Simulation summary

- tetragonal Hf1 Ni1 Pt2 [I4/mmm, No. 139]: SevenNet-l3i5 (machine-learned potential) ΔEf -0.9 eV/atom
- orthorhombic C1 Hf4 N3 [Amm2, No. 38]: DFT (r2SCAN) theoretical density 13.07 g/cm³, ⟨dNN⟩ 2.286 Å, unit-cell edge length a 3.128 Å, unit-cell parameter b 5.768 Å, unit-cell edge length c 10.81 Å, mean distance d_avg of the 6 nearest atoms from the Hf site 2.310 Å
- orthorhombic Ag8 Cu1 Ni1 [Cmmm, No. 65], biaxial ε∥ = +3%, (001) plane: DFT-LDA (remark: doubtful) average DOS within approximately ±0.2 eV of the Fermi level 0.305 states/eV per atom
- trigonal Al1 As1 Ga2 P2 [P-3m1, No. 164], under 4.5 GPa: DFT (PBEsol) lowest zone-center optical phonon frequency (negative if imaginary) 87.14 cm-1
- tetragonal ordered Pd₃AuZn₁.₅Cd₀.₅ [I4mm, No. 107]: AM05 (remark: doubtful: it includes the strain energy of another functional's geometry) ΔEf -0.4 eV/atom
- SiO2 [C2], +1.5% uniaxial strain along [100]: DFT (r2SCAN) unit-cell edge length a 7.716 Å, unit-cell parameter b 11.88 Å, unit-cell edge length c 4.910 Å, theoretical density 1.946 g/cm³, ⟨dNN⟩ 1.614 Å, shortest bond length from O to its first coordination sphere 1.604 Å [observed: unstrained SiO2 (phase not stated): density = 2.66 g/cm³ (298 K)]
- K2AlF5 [P4/mmm]: r²SCAN+D3(BJ)-ATM lowest zone-center optical phonon frequency (negative if imaginary) 100.8 cm-1, ⟨ε∞⟩ 1.819, directionally averaged long-wavelength refractive index 1.349, optical birefringence (extraordinary minus ordinary) 0.023
- tetragonal ordered HgS₀.₅Te₀.₅ [P-4m2, No. 115], +3% (001) biaxial strain, out-of-plane dimension fixed: CHGNet 0.3.0 (machine-learned potential) energy difference ΔE with respect to the unstrained lattice 13.19 meV atom⁻¹, direction-averaged in-plane stress σip (positive for tension) 2.130 GPa
- Al5As3Bi2 [R3m], on the lattice of Al5As3Sb2: DFT (r2SCAN) lowest zone-center optical phonon frequency (negative if imaginary) 30.43 cm-1
- monoclinic Ba1 Mo1 O4 [P2₁/m, No. 11]: hybrid DFT (HSE06) computed electronic band gap 5.8 eV [observed: Ba1 Mo1 O4 (scheelite, I41/a): optical gap = 4.3 eV (powder, solid-state synthesis at 900 C, crystallite size 154 nm, UV-Vis absorption)]
- monoclinic Ag1 Br3 Pb1 [Pm, No. 6], biaxial ε∥ = +1.2%, (001) plane: HSE06+BSE n_BSE(589 nm) 2.377
- tetragonal Ge1 Ta1 [I4₁md, No. 109]: DFT (r2SCAN) ΔEf 0.0 eV/atom
- Sr2ScRuO6 [Fm-3m]: hybrid DFT (HSE06) (remark: not the ground state) maximum local spin moment 1.825 Bohr magnetons [observed: Sr2ScRuO6 (P21/c): ordered moment = 1.97 μB (for Ru, 3 K, neutron powder diffraction)]
- TaV2Si6 [C222]: DFT (PBEsol) average DOS within approximately ±0.2 eV of the Fermi level 0.494 states/eV per atom, GH 151.8 GPa, polycrystalline Young's modulus (Hill) 359.2 GPa, Poisson's ratio (Voigt–Reuss–Hill average) 0.183, polycrystalline longitudinal sound velocity 7.858 km/s, transverse acoustic velocity vT in polycrystalline form 4.892 km/s
- monoclinic N1 P1 Y10 [P2/m, No. 10], +3% (001) biaxial strain, out-of-plane dimension fixed: PET-OMat-S (machine-learned potential) lowest zone-center optical phonon frequency (negative if imaginary) 35.28 cm-1
- rhombohedral Li1 Lu1 Te2 [R-3m, No. 166]: DFT (PBEsol) me* 0.35 m₀
- BeZn3SeTe3 [Amm2]: DFT (r2SCAN) unit-cell edge length a 4.163 Å, unit-cell parameter b 8.327 Å, unit-cell edge length c 11.79 Å, theoretical density 5.419 g/cm³, ⟨dNN⟩ 2.461 Å, average nearest-neighbor distance around Zn (CN = 4) 2.580 Å
- rhombohedral ordered Ga₀.₂₅Al₀.₇₅N [R-3m, No. 166], uniaxial [1-100] strain of +1.5%: DFT (r2SCAN) unit-cell edge length c 28.29 Å, theoretical density 4.989 g/cm³, ⟨dNN⟩ 2.030 Å, shortest bond length from Al to its first coordination sphere 2.019 Å, first-shell Al bond distance (max.) 2.064 Å, average transverse strain -0.244 %
- tetragonal Ge3 Ir1 La1 [I4mm, No. 107]: N12 average DOS within approximately ±0.2 eV of the Fermi level 0.329 states/eV per atom
- tetragonal C1 Ge1 Si1 Sn1 [P-4m2, No. 115]: BEEF-vdW average DOS within approximately ±0.2 eV of the Fermi level 0.217 states/eV per atom
- BaSrNb2O6 [Fm-3m], at 7.5 GPa: hybrid DFT (HSE06) computed electronic band gap 0.0 eV
- tetragonal Mn1 Ti4 [I4/m, No. 87]: vdW-DF-C09 average DOS within approximately ±0.2 eV of the Fermi level 1.204 states/eV per atom
- orthorhombic Co2 Fe6 Ni1 Si3 [Imm2, No. 44]: DFT-LDA computed electronic band gap 0.0 eV
- rhombohedral Br6 Cd1 Sn1 [R-3, No. 148]: DFT (PBEsol) (remark: doubtful) ⟨ε∞⟩ 5.760, directionally averaged long-wavelength refractive index 2.400
- cubic ordered MgZn₀.₂₅Cd₀.₇₅Al [P-43m, No. 215]: hybrid DFT (HSE06) cell volume per atom 22 Å³ per atom
- rhombohedral Al4 Co1 Pt3 [R3, No. 146]: DFT (r2SCAN) lowest zone-center optical phonon frequency (negative if imaginary) 97.36 cm-1
- monoclinic Cd4 Mg1 Se5 Te1 Zn1 [Cm, No. 8], biaxial ε∥ = -3%, (001) plane: DFT (PBEsol) (remark: without LO-TO splitting) top zone-centre optical mode 311 cm-1
- triclinic Ca1 Ge2 O5 [P-1, No. 2]: hybrid DFT (HSE06) lowest zone-center optical phonon frequency (negative if imaginary) 92.05 cm-1
- trigonal S5 Se5 Sn4 Zr1 [P3m1, No. 156]: HISS computed smallest valence-to-conduction band gap at the same k-point 1.845 eV
- CuGaCl4 [I-4], +1% biaxial strain in the (001) plane: DFT (r2SCAN) total (electronic + ionic) dielectric constant 5
- tetragonal Ga1 N1 [P4₂/mnm, No. 136]: DFT-LDA (remark: doubtful: it includes the strain energy of another functional's geometry) total energy per atom referenced to the wurtzite (B4) structure 62.43 meV atom⁻¹
- tetragonal Au1 Rh1 Ti4 [P4/mmm, No. 123]: DFT (PBEsol) average DOS within approximately ±0.2 eV of the Fermi level 0.570 states/eV per atom, GH 67.66 GPa, polycrystalline Young's modulus (Hill) 177.9 GPa, stiffness matrix element C11 256.6 GPa, stiffness matrix element C12 104.0 GPa, stiffness matrix element C13 135.7 GPa